Computed values

Compound & Symmetry & Theory & Remark & Volume [Å³/atom] & measured \\
\hline
ScZr$_{2}$Zn$_{3}$ intermetallic & #123 & PET-MAD-S 1.6 (machine-learned potential) & - & 18 & - \\
YCuPb intermetallic & #186 & PET-OMAD-S (machine-learned potential) & - & 22 & - \\
cobalt nitride Co$_{2}$N & #162 & PET-OMat-S (machine-learned potential) & - & 9 & Co2N (Pnnm): volume = 9.52 Å³/atom (diffraction) \\
TiVMoCo intermetallic & #216 & MACE-MPA-0 (machine-learned potential) & - & 14 & - \\
cesium yttrium manganese bromide CsYMnBr$_{6}$ & #149 & MACE-MPA-0 (machine-learned potential) & - & 42 & - \\
AsBi$_{2}$S$_{2}$ & #12 & PET-OMat-S (machine-learned potential) & - & 27 & - \\
HgS$_{3}$TeZn$_{3}$ & #38 & HSE & - & 24 & - \\
Fe$_{2}$Co$_{8}$Ni$_{5}$Pd intermetallic & #8 & EAM (force field) & - & 11 & - \\
Rb2TiBr4I2 & C2/m & DFT-LDA & - & 32 & - \\
rubidium palladium hydride Rb$_{2}$PdH$_{4}$ & #136 & PET-OMAD-S (machine-learned potential) & - & 20 & volume = 20.60 Å³/atom (diffraction) \\
MgCdSe2 & Cm & PET-OMat-S+D3(BJ) (machine-learned potential) & - & 27 & - \\
Ta5Au & Cmmm & EAM (force field) & doubtful: it relaxed to a cell whose proportions differ from the given one's by over 8% & 18 & - \\
KLaZrSnO6 & I-4 & r²SCAN & - & 14 & - \\
silver gold indium antimonide Ag$_{5}$AuIn$_{4}$Sb$_{4}$ & #2 & r²SCAN & doubtful: the cells may differ in a second way, such as a distortion that only some of them made, so their differences needn't come from the stated change & 24 & - \\
N$_{4}$NbO$_{2}$TaY$_{2}$ & #6 & GGA-PBEsol & - & 13 & - \\
HfAgAu3 & Amm2 & r²SCAN & - & 18 & - \\
lutetium bismuth oxide LuBiO$_{3}$ & #161 & GGA-PBEsol & - & 15 & - \\
Al$_{11}$InP$_{2}$Sb$_{10}$ & #38 & GGA-PBEsol & - & 28 & - \\
V$_{4}$CoOs$_{3}$ intermetallic & #229 & MACE-MPA-0 (machine-learned potential) & - & 13 & - \\
magnesium lead tin selenide MgPb$_{2}$Sn$_{2}$Se$_{5}$ & #44 & GGA-PBEsol & - & 26 & - \\
Co$_{2}$GeSiV & #63 & PET-OMat-S (machine-learned potential) & - & 13 & - \\
Ga$_{2}$Sn$_{2}$Bi intermetallic & #127 & GGA-PBEsol & - & 24 & - \\
FeCo$_{3}$ intermetallic & #164 & r²SCAN & doubtful & 11 & - \\
TaNb$_{2}$Mo$_{4}$W$_{4}$ intermetallic & #12 & GGA-PBEsol & - & 16 & - \\